DFT results

According to vdW-DF3-opt2, LiAlSi2O6 (C2/c) has an elastic constant C33 of 266 GPa, an elastic constant C44 of 96.0 GPa and an elastic constant C66 of 79.8 GPa.
At the r2SCAN+D4 level, Cd₄As₂I₃ (Pa3̄) shows a formation energy of -0.46 eV per atom.
At the DFT (PBE) level, AlB2-type CrB₂ shows a lattice constant a of 2.955 Å and a lattice constant c of 3.051 Å. In the lab, CrB2 (P6/mmm) shows a = 2.969, c = 3.066 Å (θ, AlB2 type).
At the vdW-DF2 level, hexagonal NbB₂ shows a lattice constant a of 3.108 Å and a lattice constant c of 3.470 Å. Experiment gives it a = 3.089, c = 3.3 Å (ε, AlB2 type).
According to DFT (r2SCAN), In₂La₂BaS₇ (Pbam) has a volume of 25.0 Å³ per atom.
According to vdW-DF2, TiOCl (Pmmn) (remark: in its own antiferromagnetic order) has a magnetic moment of 0.00 μB per atom.
According to hybrid DFT (HSE06), AgZr₂ (I4/mmm) has a volume of 21.4 Å³ per atom. Experiment gives AgZr2 (I4/mmm) a volume of 21.08 Å³/atom (diffraction).
According to DFT (PBE), CoP₃ skutterudite has a lattice constant a of 7.723 Å. In experiments on it, a = 7.707 Å.
According to PBE+D3, CrBaO₄ (Pnma) has a lattice constant a of 9.074 Å, a lattice constant b of 5.585 Å and a lattice constant c of 7.348 Å. In the lab, it shows a = 9.103, b = 5.526, c = 7.337 Å (diffraction, on the paper's own axes).
At the vdW-DF2 level, forsterite (Mg2SiO4) (Pnma) shows a volume of 10.9 Å³ per atom. In experiments on it, the volume is 10.37 Å³/atom (298 K, diffraction).
According to HSE06+D3, Ga₃Ce₃Ge₂O₁₀S₃ (P6̄2c) has a magnetic moment of 0.05 μB per atom.
At the vdW-DF3-opt2 level, B1 RbF shows a TO phonon at Γ of 162 cm⁻¹. Experimentally, it has a zone-centre TO phonon of 154 cm⁻¹.
According to PBE+D3, B₆P (R3̄m) has a longitudinal speed of sound of 13.3 km/s, a transverse speed of sound of 8.60 km/s and a Debye temperature of 1371 K. Experiment gives it a Debye temperature of 1160 K (boron carbide type, from elastic constants, sound velocities).
At the r2SCAN+rVV10 level, NaCl-type LaS shows a bulk modulus of 88 GPa. In experiments on it, the bulk modulus is 89 GPa.
At the optB88-vdW level, C15 Mo₂Zr (Fd3̄m) shows a volume of 18.3 Å³ per atom. When it is measured, the volume is 18.15 Å³/atom (diffraction).
According to vdW-DF-cx, rutile MnF₂ (P4₂/mnm) has an isotropic shear modulus of 27.0 GPa, an isotropic Young's modulus of 73.6 GPa, an isotropic Poisson's ratio of 0.362, an elastic constant C11 of 100 GPa, an elastic constant C12 of 80.6 GPa and an elastic constant C13 of 73.1 GPa. Experiment gives MnF2 (P42/mnm) a shear modulus of 31.65 GPa (rutile, 300 K, Hill average of single-crystal constants, pulse ultrasonic), a Poisson's ratio of 0.343 (rutile, 298 K, Hill average from single-crystal elastic constants, resonance), a C11 of 101.9 GPa (295 K, average of earlier room-temperature measurements), a C12 of 79.5 GPa (rutile, single crystal, 300 K, ultrasonic velocity) and a C13 of 70.9 GPa (295 K, average of earlier room-temperature measurements).
According to r2SCAN+rVV10, Al₃SrLiN₄ (P1̄) has a theoretical band gap of 3.42 eV. Measurements on Al3SrLiN4 (P-1) find a band gap of 4.7 eV.
At the HSEsol level, AlYO₃ (Pnma) shows a lattice constant a of 5.291 Å, a lattice constant b of 7.310 Å and a lattice constant c of 5.132 Å. Measurements on it find a = 5.33, b = 7.37, c = 5.18 Å (on the paper's own axes).
At the DFT (r2SCAN) level, CoZr₂ (I4/mcm) shows a formation energy of -0.17 eV per atom. As measured, CoZr2 (I4/mcm) has a formation enthalpy of -79.19 kJ/mol (298 K, direct synthesis calorimetry).
According to PBE0, Cs₂In₂Te₆O₁₆ (P1̄) (at the r²SCAN equilibrium geometry) has a theoretical band gap of 5.10 eV.
At the DFT (r2SCAN) level, AlSb (F-43m) shows a cohesive energy of 3.33 eV per atom. When it is measured, the cohesive energy is 3.3 eV per atom (zincblende).
At the r2SCANh level, FeSi₂ (Cmce) shows a theoretical least direct gap of 1.63 eV. In the lab, it shows a smallest direct gap of 0.87 eV (β, single crystal, 300 K, p-type, from fit to temperature dependence, optical absorption).
At the BLYP level, perovskite CoKF₃ (Pm3̄m) shows an electronic permittivity of 2.97. As measured, it has an electronic permittivity of 2.18 (infrared reflectivity fit).
At the BEEF-vdW, with its ensemble's spread level, EuO (Fm3̄m) shows a formation energy of -2.81 eV per atom. In the lab, it shows a formation enthalpy of -145.2 kcal/mol (298 K, corrected for assumed Eu2O3 content of EuO1.02 sample, aqueous solution calorimetry).